{"compound": "C40 TaSi2", "space_group": "P6422", "method": "optB88-vdW", "net spin moment [Bohr magnetons per atom]": 0.00}
{"compound": "L12 FeNi3", "space_group": "Pm-3m", "method": "r2SCAN0", "net spin moment [Bohr magnetons per atom]": 1.52, "experiment": "saturation moment per atom = 1.22 μB (single crystal, 300 K, atomically ordered, volume magnetization)"}
{"compound": "hexagonal Mn₅Si₃", "method": "AM05", "net spin moment [Bohr magnetons per atom]": 0.04}
{"compound": "Mn₂Mo₃O₈ (manganese molybdenum oxide)", "space_group": "P6₃mc", "method": "HSEsol", "net spin moment [Bohr magnetons per atom]": 0.00}
{"compound": "spinel MnO₄V₂", "method": "B3LYP", "net spin moment [Bohr magnetons per atom]": 0.43, "experiment": "saturation moment per atom = 0.3 μB (spinel)"}
{"compound": "CeNaP₂Se₆", "space_group": "P2₁/c", "method": "revPBE", "net spin moment [Bohr magnetons per atom]": 0.10}
{"compound": "marokite (CaMn₂O₄)", "method": "rev-vdW-DF2", "remark": "in its own antiferromagnetic order", "net spin moment [Bohr magnetons per atom]": 0.00}
{"compound": "LuCo₃B₂ (lutetium cobalt boride)", "space_group": "P6/mmm", "method": "BLYP", "net spin moment [Bohr magnetons per atom]": 0.00}
{"compound": "Ho-Ir compound HoIr", "space_group": "Pm3̄m", "method": "SCAN", "remark": "4f moments left out", "net spin moment [Bohr magnetons per atom]": 0.05}
{"compound": "AlB2-type chromium diboride", "method": "rVV10", "remark": "in its own antiferromagnetic order", "net spin moment [Bohr magnetons per atom]": 0.00}
{"compound": "Co2B", "space_group": "I4/mcm", "method": "BEEF-vdW", "net spin moment [Bohr magnetons per atom]": 0.78, "experiment": "saturation moment per atom = 0.5222 μB (single crystal, easy-axis spontaneous magnetization from Arrott-Belov plots)"}
{"compound": "EuLiPSe₄", "space_group": "Ama2", "method": "r2SCAN+D3", "remark": "in its own antiferromagnetic order", "net spin moment [Bohr magnetons per atom]": 0.00}
{"compound": "CrGe₂LiO₆ pyroxene", "method": "B3LYP", "net spin moment [Bohr magnetons per atom]": 0.30}
{"compound": "kamiokite (Fe₂Mo₃O₈)", "method": "revPBE+D3", "remark": "D3 may have made this false", "net spin moment [Bohr magnetons per atom]": 0.62}
{"compound": "roaldite (tetrairon nitride)", "method": "DFT (LDA)", "remark": "in its own antiferromagnetic order", "net spin moment [Bohr magnetons per atom]": 0.00, "experiment": "saturation moment per atom = 1.78 μB (0 K, absolute saturation)"}
{"compound": "Ba₄Ru₃O₁₀ (barium ruthenium oxide)", "space_group": "Cmce", "method": "DFT (LDA)", "net spin moment [Bohr magnetons per atom]": 0.04}
{"compound": "CdCl2-type NiCl2", "space_group": "R-3m", "method": "optB88-vdW", "remark": "in its own antiferromagnetic order", "net spin moment [Bohr magnetons per atom]": 0.00}
{"compound": "CeIr2", "space_group": "Fd-3m", "method": "hybrid DFT (HSE06)", "net spin moment [Bohr magnetons per atom]": 0.33}
{"compound": "perovskite potassium copper fluoride", "space_group": "I4/mcm", "method": "HSE06+D3", "remark": "in its own antiferromagnetic order", "net spin moment [Bohr magnetons per atom]": 0.00}
{"compound": "crednerite (CuMnO₂)", "method": "vdW-DF3-opt2", "remark": "in its own antiferromagnetic order", "net spin moment [Bohr magnetons per atom]": 0.00}
{"compound": "spinel ZnFe2O4", "space_group": "Fd-3m", "method": "revPBE", "remark": "in its own antiferromagnetic order", "net spin moment [Bohr magnetons per atom]": 0.00}
{"compound": "EuZn₂P₂ (europium zinc phosphide)", "space_group": "P3̄m1", "method": "optB86b-vdW", "net spin moment [Bohr magnetons per atom]": 1.40, "experiment": "saturation moment per atom = 1.4 μB (trigonal anti-La2O3 (CaAl2Si2) type, single crystal, in a saturating field, magnetisation versus field)"}
{"compound": "Ni2TiSn", "space_group": "Fm-3m", "method": "rVV10", "net spin moment [Bohr magnetons per atom]": 0.00}
{"compound": "Ba₃Cr₂O₈ (barium chromate(V))", "space_group": "R3̄m", "method": "RPBE", "net spin moment [Bohr magnetons per atom]": 0.15}